Simulation summary

We ran PBE+D3(BJ) on BiSbBr6 [R3] and found that its conduction-band effective mass is 0.67 m0.

When the (100) surface plane of AlTi [P4/nmm, No. 129] (t_film = 7.0 Å) is calculated with EAM (force field), the γ_surf is 1.3 J m-2.

We ran revPBE on the (11-20) surface plane of AsBInP [P3m1, No. 156] (t_film = 3.7 Å) and found that its valence band maximum below the vacuum level is 5.1 eV.

When the (110) surface plane of CuY [Pm-3m, No. 221] (t_film = 12.3 Å) is calculated with DFT-PBE, the γ_surf is 1.1 J m-2.

We ran rSCAN on Ag3Cd3Sn2 [Pmm2, No. 25] and found that its density of states N(E) averaged over approximately E_F ± 0.4 eV is 0.302 states/eV per atom.

When Ni replacing Fe (Ni_Fe) in As2BaCoFe [I-4m2, No. 119] (1-in-5 replacement) is calculated with MACE-MPA-0 (machine-learned potential), the substitution energy E_sub is -0.3 eV.

We ran DFT-r2SCAN on rocksalt CTa [Fm-3m, No. 225] and found that its cell volume per atom is 11 Å^3/atom. Measurements on CTa (Fm-3m) find a volume of 11.04 Å³/atom (diffraction).

When a sheet of WHfSTe3 is calculated with DFT-r2SCAN, the density of states N(E) averaged over approximately E_F ± 0.4 eV is 0.426 states/eV per atom.

When BaSrZrTiO6 [Pmmm] is calculated with MACE-MPA-0 (machine-learned potential), the cell volume per atom is 14 Å^3/atom.

When the (10-10) surface plane of wurtzite AsGa [P6_3mc, No. 186] (t_film = 13.9 Å) is calculated with PET-OMAD-S+D3(BJ) (machine-learned potential), the γ_surf is 0.9 J m-2. In the lab, AsGa (F-43m) shows a surface energy of 0.76 J/m² ((110) face, fracture surface energy).

We ran DFT-PBE on Ag substituting for Pt in Mo6IrPt [Pm-3] (1 in 4) and found that its unit-cell edge length a is 5.004 Å, its mean dopant-site bond length (CN = 12) is 2.811 Å and its ΔV_atom/V_atom is 0.251 %.

When the (010) surface of Ta2O5 [Cmmm] (6.5 Å film) is calculated with DFT (LDA), the valence band maximum below the vacuum level is 5.9 eV.

We ran PBE+D3(BJ) on a 2D form of 3R-MoS2 [R3m, No. 160] (layer count 1) and found that its EA is 4.1 eV. When MoS2 (P63/mmc) is measured, the electron affinity is 4 eV.

When Pt10PbSnSi2 [Pmmm] is calculated with DFT-PBEsol, the unit-cell edge length a is 3.969 Å, the lattice constant b is 7.083 Å and the lattice parameter c is 7.953 Å.

We ran SevenNet-l3i5 (machine-learned potential) on the (010) surface plane of BCoNi [Ima2, No. 46] (t_film = 9.8 Å) and found that its γ_surf is 3.1 J m-2.

When a neutral Ge-site vacancy (V_Ge) (site 1 of 6) in ordered Sn0.25Si0.25Ge0.5 [Pm, No. 6] (24-atom simulation cell) is calculated with PW91, the density of states N(E) averaged over approximately E_F ± 0.4 eV is 0.179 states/eV per atom.

We ran optB88-vdW on a film, in (001) orientation, of BH4Rb (~10 Å thick, indexed on the ordered crystal's axes, outermost H replaced by F) and found that its EA is 0.8 eV.

When Ta2Ti2PN3 [I4/mmm] is calculated with DFT (LDA), the density of states N(E) averaged over approximately E_F ± 0.4 eV is 0.511 states/eV per atom.

When a neutral Ga-site vacancy (V_Ga) in AlGaS3 [P-1, No. 2] (30-atom simulation cell) is calculated with DFT-PBEsol, the total magnetic moment per cell is 0.990 Bohr magnetons and the largest atomic spin magnetic moment is 0.250 Bohr magnetons.

When 2H-S2Ta [P6_3/mmc, No. 194] is calculated with MS2 (remark: doubtful: it includes the strain energy of another functional's geometry), the E_form is -1.1 eV per atom. Experiment gives it a formation enthalpy of -354 kJ/mol (powder, Kubaschewski's thermochemical tables).

We ran DFT-PBE on a neutral Sn-site vacancy (V_Sn) in tetragonal rutile O2Sn (24-atom simulation cell) and found that its total magnetic moment per cell is 3.993 Bohr magnetons and its largest atomic spin magnetic moment is 0.406 Bohr magnetons.

We ran DFT-PBE on the (010) surface plane of ordered Ta0.5Nb0.5C [C2/m, No. 12] (t_film = 9.5 Å) and found that its γ_surf is 3.1 J m-2.

When CoCuNi2 [P4mm, No. 99] is calculated with PET-OMat-S (machine-learned potential), the cell volume per atom is 11 Å^3/atom.

When a neutral Fe-site vacancy (V_Fe) in marcasite FeTe2 [Pnnm, No. 58] (24-site supercell, μ_Te at the Te-rich limit) is calculated with DFT-PBE, the energy of formation is 0.7 eV.